First-principles data

tetragonal CaRh2GaGe in #107 by r²SCAN => shear elastic modulus 50.4 GPa, Young modulus 131 GPa, Poisson's ratio ν 0.30, mass per unit volume 7.17 g/cm^3, incompressibility K 106 GPa, A^U 0.28
tetragonal FePd9Sn2 in #123 by r²SCAN => shear elastic modulus 56.2 GPa, Young modulus 152 GPa, Poisson's ratio ν 0.35, mass per unit volume 11.2 g/cm^3, incompressibility K 172 GPa, A^U 0.85
tetragonal La2Pd4ZnGe3 in #115 by r²SCAN => shear elastic modulus 28.1 GPa, Young modulus 77.9 GPa, Poisson's ratio ν 0.39, mass per unit volume 8.46 g/cm^3, incompressibility K 114 GPa, A^U 2.2
tetragonal La4Ge2Bi in #122 by r²SCAN => shear elastic modulus 26.2 GPa, Young modulus 66.5 GPa, Poisson's ratio ν 0.27, mass per unit volume 6.89 g/cm^3, incompressibility K 47.6 GPa, A^U 0.24
Hf2CSe in P63/mmc by r²SCAN => shear elastic modulus 120 GPa, Young modulus 292 GPa, Poisson's ratio ν 0.21, mass per unit volume 11.7 g/cm^3, incompressibility K 169 GPa, A^U 0.05
monoclinic Sr3Cr2TiO9 in #5 by r²SCAN+U => shear elastic modulus 120 GPa, Young modulus 296 GPa, Poisson's ratio ν 0.23, mass per unit volume 5.42 g/cm^3, incompressibility K 186 GPa, A^U 0.01
PdAl2 in Fm-3m by r²SCAN => shear elastic modulus 37.8 GPa, Young modulus 103 GPa, Poisson's ratio ν 0.36, mass per unit volume 5.18 g/cm^3, incompressibility K 121 GPa, A^U 0.09
orthorhombic Ir4Cu2B3 in #38 by r²SCAN => shear elastic modulus 107 GPa, Young modulus 283 GPa, Poisson's ratio ν 0.32, mass per unit volume 15.2 g/cm^3, incompressibility K 261 GPa, A^U 0.41
orthorhombic TaWB2 in #26 by r²SCAN => shear elastic modulus 202 GPa, Young modulus 502 GPa, Poisson's ratio ν 0.25, mass per unit volume 14.9 g/cm^3, incompressibility K 329 GPa, A^U 0.17; vs measured: Ta0.5W0.5B (alloy, Cmcm): bulk modulus = 337 GPa (radial X-ray diffraction in a diamond-anvil cell)
monoclinic CaMg3GeN4 in #8 by r²SCAN => shear elastic modulus 69.3 GPa, Young modulus 174 GPa, Poisson's ratio ν 0.26, mass per unit volume 3.49 g/cm^3, incompressibility K 119 GPa, A^U 0.42
rhombohedral Y3VFe8 in #160 by r²SCAN => shear elastic modulus 61.4 GPa, Young modulus 154 GPa, Poisson's ratio ν 0.26, mass per unit volume 6.69 g/cm^3, incompressibility K 106 GPa, A^U 0.06
monoclinic Ba2SiS4 in #11 by r²SCAN+rVV10 => shear elastic modulus 19.7 GPa, Young modulus 49.9 GPa, Poisson's ratio ν 0.26, mass per unit volume 3.84 g/cm^3, incompressibility K 33.8 GPa, A^U 0.97; vs measured: Ba2SiS4 (orthorhombic, Pnma): density = 3.93 g/cm³ (X-ray density)
tetragonal WPt6Au in #123 by r²SCAN => shear elastic modulus 78.3 GPa, Young modulus 213 GPa, Poisson's ratio ν 0.36, mass per unit volume 20.7 g/cm^3, incompressibility K 259 GPa, A^U 0.31
monoclinic Mg6Se5S in #12 by r²SCAN => shear elastic modulus 47.9 GPa, Young modulus 116 GPa, Poisson's ratio ν 0.21, mass per unit volume 3.96 g/cm^3, incompressibility K 68.0 GPa, A^U 0.01
Sc4MgZn5 in P4/mmm by r²SCAN => shear elastic modulus 45.9 GPa, Young modulus 115 GPa, Poisson's ratio ν 0.25, mass per unit volume 4.83 g/cm^3, incompressibility K 75.7 GPa, A^U 1.3
tetragonal Mg2Rh4SnGe in #123 by r²SCAN => shear elastic modulus 59.0 GPa, Young modulus 159 GPa, Poisson's ratio ν 0.35, mass per unit volume 9.21 g/cm^3, incompressibility K 174 GPa, A^U 2.3
rhombohedral Ca2Pt3O8 in #166 by r²SCAN => shear elastic modulus 46.8 GPa, Young modulus 126 GPa, Poisson's ratio ν 0.34, mass per unit volume 7.67 g/cm^3, incompressibility K 130 GPa, A^U 0.84
monoclinic C6H4BO2Cl in #15 by r²SCAN+rVV10 => shear elastic modulus 4.5 GPa, Young modulus 12.0 GPa, Poisson's ratio ν 0.33, mass per unit volume 1.67 g/cm^3, incompressibility K 11.0 GPa, A^U 10
GeSi3 in P-4m2 by r²SCAN => shear elastic modulus 66.2 GPa, Young modulus 160 GPa, Poisson's ratio ν 0.21, mass per unit volume 3.14 g/cm^3, incompressibility K 90.8 GPa, A^U 0.24
hexagonal Hf3ZnC2 in #194 by r²SCAN => shear elastic modulus 104 GPa, Young modulus 254 GPa, Poisson's ratio ν 0.23, mass per unit volume 11.5 g/cm^3, incompressibility K 152 GPa, A^U 0.34
orthorhombic Ca2MgZn2 in #71 by r²SCAN => shear elastic modulus 17.7 GPa, Young modulus 45.9 GPa, Poisson's ratio ν 0.29, mass per unit volume 3.13 g/cm^3, incompressibility K 36.5 GPa, A^U 1.4
monoclinic CeMo2SbO9 in #15 by r²SCAN+U => shear elastic modulus 22.0 GPa, Young modulus 56.7 GPa, Poisson's ratio ν 0.29, mass per unit volume 4.54 g/cm^3, incompressibility K 42.6 GPa, A^U 0.55
tetragonal La2Ir4InSn3 in #115 by r²SCAN => shear elastic modulus 30.0 GPa, Young modulus 83.7 GPa, Poisson's ratio ν 0.40, mass per unit volume 11.5 g/cm^3, incompressibility K 134 GPa, A^U 0.15
trigonal BaMnPtO6 in #149 by r²SCAN => shear elastic modulus 38.9 GPa, Young modulus 103 GPa, Poisson's ratio ν 0.33, mass per unit volume 6.19 g/cm^3, incompressibility K 93.6 GPa, A^U 1.2
TiSiS in P4/nmm by r²SCAN => shear elastic modulus 98.7 GPa, Young modulus 239 GPa, Poisson's ratio ν 0.21, mass per unit volume 4.02 g/cm^3, incompressibility K 136 GPa, A^U 0.14
tetragonal MoRh4Zn3 in #123 by r²SCAN => shear elastic modulus 71.5 GPa, Young modulus 193 GPa, Poisson's ratio ν 0.35, mass per unit volume 10.7 g/cm^3, incompressibility K 217 GPa, A^U 1.0
monoclinic FePd2Cu2 in #12 by r²SCAN => shear elastic modulus 52.7 GPa, Young modulus 143 GPa, Poisson's ratio ν 0.36, mass per unit volume 10 g/cm^3, incompressibility K 173 GPa, A^U 2.3
cubic ZrIrSn in #216 by r²SCAN => shear elastic modulus 44.1 GPa, Young modulus 121 GPa, Poisson's ratio ν 0.37, mass per unit volume 10.4 g/cm^3, incompressibility K 152 GPa, A^U 0.14
orthorhombic Ca2BiTaO6 in #36 by r²SCAN => shear elastic modulus 27.4 GPa, Young modulus 71.5 GPa, Poisson's ratio ν 0.30, mass per unit volume 6.09 g/cm^3, incompressibility K 55.3 GPa, A^U 2.3
monoclinic Y4FeAl in #12 by r²SCAN => shear elastic modulus 18.3 GPa, Young modulus 48.6 GPa, Poisson's ratio ν 0.33, mass per unit volume 4.61 g/cm^3, incompressibility K 47.1 GPa, A^U 1.1
orthorhombic Cs2NaInBi2 in #72 by r²SCAN+rVV10 => shear elastic modulus 7.5 GPa, Young modulus 19.6 GPa, Poisson's ratio ν 0.30, mass per unit volume 5.61 g/cm^3, incompressibility K 16.7 GPa, A^U 2.0
cubic ScCoRhSn in #216 by r²SCAN => shear elastic modulus 73.9 GPa, Young modulus 190 GPa, Poisson's ratio ν 0.29, mass per unit volume 8.50 g/cm^3, incompressibility K 148 GPa, A^U 0.33